DFT results

Formula & Symmetry & System & Method & Remark & Result & observed \\
\hline
Cd₂In₃MnS₈ & #166 & - & SevenNet-l3i5 (machine-learned potential) & - & formation energy -0.6 eV atom⁻¹ & - \\
CHI₃ & #173 & at 3 GPa & DFT (LDA) & - & harmonic average of the effective mass of holes over crystal directions 0.587 m₀ & - \\
FePd3 & Pmmn & spins parallel & SOGGA & - & net magnetization 1.1 μB per atom & FePd3 (Pm-3m): saturation moment per atom = 1.147 μB (experimental moment per unit cell) \\
Mg₆Zr₃Sc₅ & #38 & Amm2 order with 50% unlike pairs & DFT-PBEsol & - & mean density of states in a window of roughly ±0.4 eV centred on EF 0.863 states/eV per atom; ΔE relative to the Amm2 ordered structure (62% unlike pairs) -1.657 meV/atom & - \\
Sr₂ScRuO₆ & #12 & - & DFT-HSE06 & - & calculated electronic band gap 1.9 eV & - \\
CdMg4S3Te2 & Imm2 & - & SCAN & - & harmonic average of the effective mass of holes over crystal directions 0.591 m₀ & - \\
CaCu₂Al & #166 & - & DFT-r2SCAN & - & elastic constant C13 18.08 GPa; elastic constant C33 88.99 GPa; elastic constant C44 16.91 GPa; Poisson's ratio from the Hill-averaged bulk and shear moduli 0.265; polycrystalline longitudinal sound velocity 5.083 km/s; S-wave velocity of the polycrystalline material 2.875 km/s & - \\
Ba₂Si₃O₈ & #4 & -1.5% biaxial strain in the (001) plane & DFT-r2SCAN & doubtful & harmonic average of the effective mass of holes over crystal directions 5.308 m₀ & - \\